Computed values

| formula | space group | case | theory | remark | formation energy [eV/atom] | experiment |
|---|---|---|---|---|---|---|
| Hf2Rh2GaAl | P-6m2 | - | DFT-PBEsol | - | -0.76 | - |
| PtNi9 | P-6m2 | spins ferromagnetic | BEEF-vdW | doubtful: it includes the strain energy of another functional's geometry | 0.09 | Pt0.1Ni0.9 (alloy, Fm-3m): formation enthalpy = -2.72 kJ/mol (298 K, solid solution, from solid Pt and Ni) |
| MgAl2Se2Te2 | C2 | - | DFT (LDA) | doubtful: it includes the strain energy of another functional's geometry | -0.73 | - |
| monoclinic Pt2 S4 Te2 Zr1 | C2/m | - | rev-vdW-DF2 | - | -0.62 | - |
| orthorhombic Ag1 Se3 Sr1 Y1 | Cmcm | - | DFT-PBEsol | - | -1.53 | - |
| cubic F3 Ga1 V1 | Pm-3m | - | DFT (LDA) | doubtful: it includes the strain energy of another functional's geometry | -2.08 | - |
| tetragonal Ru2 Sc1 Ti2 V2 Zr1 | P-4m2 | - | DFT-r2SCAN | - | -0.36 | - |
| monoclinic Hf1 N3 Ti1 Zr1 | P2/m | - | LAK | doubtful: it includes the strain energy of another functional's geometry | -1.79 | - |
| monoclinic I6 Pb5 Se2 | C2/m | - | DFT (LDA) | doubtful: it includes the strain energy of another functional's geometry | -0.86 | - |
| ZnHg2SSe2 | Cmc21 | - | PET-MAD-S 1.6 (machine-learned potential) | - | -0.47 | - |
| orthorhombic bismuth scandate | Pcca | - | SevenNet-l3i5 (machine-learned potential) | - | -2.32 | - |
| triclinic Al5 As1 Ga1 P5 | P1 | - | DFT-HSE06 | - | -0.68 | - |
| CdPb4S3Se2 | I4/mmm | - | DFT-r2SCAN | - | -0.67 | - |
| ZrPt2Se3Te3 | P3m1 | - | rev-vdW-DF2 | doubtful: it includes the strain energy of another functional's geometry | -0.52 | - |
| MgZn4S3Se2 | R3m | - | DFT-PBEsol | - | -0.87 | - |
| monoclinic K1 S2 Se2 Si1 Y1 | P2_1 | - | SCAN+rVV10 | doubtful: it includes the strain energy of another functional's geometry | -1.55 | - |
| tetragonal Al1 In1 Pd2 Ta2 | P-4m2 | - | DFT-r2SCAN | - | -0.21 | - |
| hexagonal Ge2 Mn3 Pb1 | P6/mmm | - | DFT-PBEsol | - | -0.02 | - |
| hexagonal C2 Se1 Sn1 Ta4 | P-6m2 | - | DFT-r2SCAN | - | -0.52 | - |
| cubic titanium(IV) sulfide | - | - | PET-MAD-S 1.6 (machine-learned potential) | - | -1.52 | TiS2 (P-3m1): formation enthalpy = -407 kJ/mol (powder, thermochemical tables of Kubaschewski et al.) |
| tetragonal Ag1 Al3 Ba2 In4 | P-4m2 | - | DFT-r2SCAN | - | -0.38 | - |
| NaAs4N3O6 | P6/mmm | - | r2SCAN+D3(BJ) | - | -0.98 | - |
| tetragonal Cu2 Fe4 Hf1 Ti5 | I4/mmm | - | DFT-PBEsol | - | -0.29 | - |
| tetragonal Fe1 Hf1 Pd6 | P4/mmm | - | PET-OMat-S (machine-learned potential) | not the ground state | -0.49 | - |